DFT-PBEsol gives the (001) surface of CoS2 [Pa-3] (5.4 Å film) a maximum spin magnetic moment on a single atom of 0.763 Bohr magnetons.
DFT-PBE gives a sheet of CrAlO2Cl2 [Pmm2] (2 layers) a maximum spin magnetic moment on a single atom of 3.064 Bohr magnetons.
DFT-PBE predicts that the (11-20) surface plane of AuCrO2 (gold chromium oxide) [R-3m] (7.6 Å film) has a maximum spin magnetic moment on a single atom of 2.721 Bohr magnetons.
DFT-PBE predicts that chromium silicon telluride (CrSiTe3) [R-3] has a maximum spin magnetic moment on a single atom of 2.900 Bohr magnetons. Experiment gives CrSiTe3 (R-3) an ordered moment of 2.86 μB (layered rhombohedral, single crystal, for Cr, 2 K, dc magnetization).
DFT-HSE06 predicts that N substituting for C in a sheet of C (1 in 32) (remark: doubtful: the result may have an error that comes from the set-up or the analysis) has a maximum spin magnetic moment on a single atom of 0.169 Bohr magnetons.
DFT (LDA) gives CsNiCl3 [P63/mmc] a maximum spin magnetic moment on a single atom of 1.391 Bohr magnetons. Measurements on it find an ordered moment of 1.1 μB (for Ni, neutron diffraction).
DFT-PBE predicts that Sr2MnO4 (strontium manganese oxide) [I4/mmm] has a maximum spin magnetic moment on a single atom of 2.326 Bohr magnetons. In experiments on it, the ordered moment is 2.42 μB (K2NiF4 type, for Mn, along c, neutron diffraction).
DFT-PBE gives the (010) surface plane of TiVO4 (titanium vanadium oxide) [Cmmm] (6.5 Å film) a maximum spin magnetic moment on a single atom of 1.111 Bohr magnetons.
DFT-r2SCAN gives calcium iridate (CaIrO3) [Cmcm] (remark: doubtful) a maximum spin magnetic moment on a single atom of 0.430 Bohr magnetons.
DFT-PBEsol gives MgFeF4 (magnesium iron fluoride) [Cmmm] a maximum spin magnetic moment on a single atom of 3.418 Bohr magnetons.
DFT-PBEsol predicts that MgCuAl4O8 (magnesium copper aluminum oxide) [F-43m] has a maximum spin magnetic moment on a single atom of 0.609 Bohr magnetons.
DFT-r2SCAN predicts that chromium(III) bromide (CrBr3) [R-3] has a maximum spin magnetic moment on a single atom of 3.045 Bohr magnetons. Experimentally, it has an ordered moment of 2.74 μB (rhombohedral layered, for Cr, 6 K, neutron powder diffraction).
DFT-PBEsol gives a neutral native N interstitial (N_i) in ordered Ga0.25Al0.75N [P3m1] (under +3% of biaxial strain in the (0001) plane, 32-atom cell) a maximum spin magnetic moment on a single atom of 0.309 Bohr magnetons.
DFT-PBEsol predicts that manganese monosulfide (MnS) [R-3m] has a maximum spin magnetic moment on a single atom of 4.039 Bohr magnetons. In the lab, MnS (α, Fm-3m) shows an ordered moment of 5 μB (for Mn, 4.2 K).
DFT-PBE gives a neutral Si vacancy (V_Si) in Ge2SiN4 [Cc] (28-atom cell) (remark: doubtful) a maximum spin magnetic moment on a single atom of 0.261 Bohr magnetons.
WC predicts that O3-type sodium chromium disulfide has a maximum spin magnetic moment on a single atom of 3.096 Bohr magnetons. Experiment gives it an ordered moment of 2.48 μB (for Cr, powder neutron diffraction).